Y2HfS5 (Pnma): theory against experiment

Volume: lab: 19.96 Å³/atom (diffraction) | calculated: r²SCAN+rVV10 20.02 Å³/atom; r2SCAN 20.26 Å³/atom